{"formula": "potassium tetrafluoropalladate(II)", "sg": "C2/m", "xc": "GW (G₀W₀@r²SCAN)", "computed Eg (direct) [eV]": 6.40, "Z_VBM": 0.79, "QP renormalization factor Z_CBM": 0.79, "computed band-gap energy (incl. SOC) [eV]": 6.21, "computed min. direct gap (incl. SOC) [eV]": 6.28}
{"formula": "Cu3PdBr8", "sg": "C2/m", "xc": "hybrid DFT (HSE06)", "computed Eg (direct) [eV]": 1.91}
{"formula": "InTl2K3I6", "sg": "C2/m", "xc": "r²SCAN+rVV10", "computed Eg (direct) [eV]": 2.91, "computed band-gap energy (incl. SOC) [eV]": 2.66}
{"formula": "NpTm3Tl3S8", "sg": "R-3m", "xc": "hybrid DFT (HSE06)", "remark": "4f levels left out", "computed Eg (direct) [eV]": 1.99}
{"formula": "UPO4F2", "sg": "Pmmn", "xc": "hybrid DFT (HSE06)", "computed Eg (direct) [eV]": 4.13}
{"formula": "RaLa2Fe2O7", "sg": "I4/mmm", "xc": "hybrid DFT (HSE06)", "computed Eg (direct) [eV]": 3.79, "computed band-gap energy (incl. SOC) [eV]": 3.71}
{"formula": "Ba2Si2Te5", "sg": "Pna21", "xc": "hybrid DFT (HSE06)", "computed Eg (direct) [eV]": 2.01, "computed band-gap energy (incl. SOC) [eV]": 1.90, "computed min. direct gap (incl. SOC) [eV]": 1.96}
{"formula": "C10H10K2O8S2", "sg": "P2_1/c", "xc": "r²SCAN+rVV10", "computed Eg (direct) [eV]": 2.96}
{"formula": "YSe3O9", "sg": "Cc", "xc": "hybrid DFT (HSE06)", "computed Eg (direct) [eV]": 2.11}
{"formula": "AgNaRbCl3", "sg": "P2_1/m", "xc": "hybrid DFT (HSE06)", "computed Eg (direct) [eV]": 4.00, "computed band-gap energy (incl. SOC) [eV]": 3.97}
{"formula": "K3CuF6", "sg": "P-1", "xc": "hybrid DFT (HSE06)", "computed Eg (direct) [eV]": 4.38}
{"formula": "LiCoC4O4", "sg": "P-43m", "xc": "hybrid DFT (HSE06)", "computed Eg (direct) [eV]": 5.39, "computed band-gap energy (incl. SOC) [eV]": 5.37}
{"formula": "GeSe", "sg": "R-3m", "experiment": "GeSe (Pnma): smallest direct gap 1.15 eV (single crystal, room-temperature absorption), band gap 1.2 eV (optical)", "xc": "hybrid DFT (HSE06)", "computed Eg (direct) [eV]": 0.45, "computed band-gap energy (incl. SOC) [eV]": 0.18, "computed min. direct gap (incl. SOC) [eV]": 0.43}
{"formula": "GaPSe4", "sg": "I-4", "xc": "r²SCAN+rVV10", "computed Eg (direct) [eV]": 2.18}
{"formula": "CoHgCuF6", "sg": "C2/c", "xc": "r²SCAN+U", "computed Eg (direct) [eV]": 1.56, "computed band-gap energy (incl. SOC) [eV]": 1.54}
{"formula": "OsThH6", "sg": "R-3m", "xc": "hybrid DFT (HSE06)", "computed Eg (direct) [eV]": 3.69, "computed band-gap energy (incl. SOC) [eV]": 3.13, "computed min. direct gap (incl. SOC) [eV]": 3.61}
{"formula": "khibinskite (ZrK2Si2O7)", "xc": "hybrid DFT (HSE06)", "computed Eg (direct) [eV]": 6.46, "computed band-gap energy (incl. SOC) [eV]": 6.45}
{"formula": "WErO4Br", "sg": "P-1", "xc": "hybrid DFT (HSE06)", "remark": "4f levels left out", "computed Eg (direct) [eV]": 3.94, "computed band-gap energy (incl. SOC) [eV]": 3.62, "computed min. direct gap (incl. SOC) [eV]": 3.86}
{"formula": "2H-NbLiSe2", "sg": "P6_3/mmc", "xc": "DFT (r2SCAN)", "computed Eg (direct) [eV]": 1.42}
{"formula": "GaTlBr3", "sg": "P2_1/c", "xc": "r²SCAN+rVV10", "computed Eg (direct) [eV]": 3.52, "computed band-gap energy (incl. SOC) [eV]": 3.23}
{"formula": "CdHF13As2", "sg": "P2_1/c", "xc": "hybrid DFT (HSE06)", "computed Eg (direct) [eV]": 7.01, "computed band-gap energy (incl. SOC) [eV]": 6.99}
{"formula": "AuCuSr2Sb2", "sg": "P-6m2", "xc": "hybrid DFT (HSE06)", "computed Eg (direct) [eV]": 0.20, "computed band-gap energy (incl. SOC) [eV]": 0.00}
{"formula": "C7H8CdN4O5S", "sg": "P21", "xc": "hybrid DFT (HSE06)", "computed Eg (direct) [eV]": 4.92, "computed band-gap energy (incl. SOC) [eV]": 4.87}
{"formula": "VSe2F5", "sg": "P-1", "xc": "hybrid DFT (HSE06)", "computed Eg (direct) [eV]": 1.00}
{"formula": "Na5SbS4Br2", "sg": "Amm2", "xc": "hybrid DFT (HSE06)", "computed Eg (direct) [eV]": 3.52, "computed band-gap energy (incl. SOC) [eV]": 3.37, "computed min. direct gap (incl. SOC) [eV]": 3.52}
{"formula": "CsCuC2", "sg": "P42/mmc", "xc": "hybrid DFT (HSE06)", "computed Eg (direct) [eV]": 2.82, "computed band-gap energy (incl. SOC) [eV]": 2.81}
{"formula": "BeMgB14", "sg": "Imma", "xc": "hybrid DFT (HSE06)", "computed Eg (direct) [eV]": 2.19, "computed band-gap energy (incl. SOC) [eV]": 1.63}
{"formula": "CsKCa2Bi2", "sg": "P4mm", "xc": "hybrid DFT (HSE06)", "computed Eg (direct) [eV]": 1.63, "computed band-gap energy (incl. SOC) [eV]": 1.11, "computed min. direct gap (incl. SOC) [eV]": 1.18}
{"formula": "C6H4Au2Cl6N2S2", "sg": "C2/c", "xc": "r²SCAN+rVV10", "computed Eg (direct) [eV]": 1.66, "computed band-gap energy (incl. SOC) [eV]": 1.68}
{"formula": "Mo2SrBaO8", "sg": "I-4m2", "experiment": "Mo2SrBaO8 (alloy, I41/a): band gap 4.71 eV (nanostructure, UV-visible absorption)", "xc": "hybrid DFT (HSE06)", "computed Eg (direct) [eV]": 5.45, "computed band-gap energy (incl. SOC) [eV]": 5.40}
{"formula": "TlCuHfSe3", "sg": "Cmcm", "xc": "DFT (r2SCAN)", "computed Eg (direct) [eV]": 0.74, "computed band-gap energy (incl. SOC) [eV]": 0.68}
{"formula": "Ag2Rb3HAs4O14", "sg": "P-1", "xc": "hybrid DFT (HSE06)", "computed Eg (direct) [eV]": 2.35}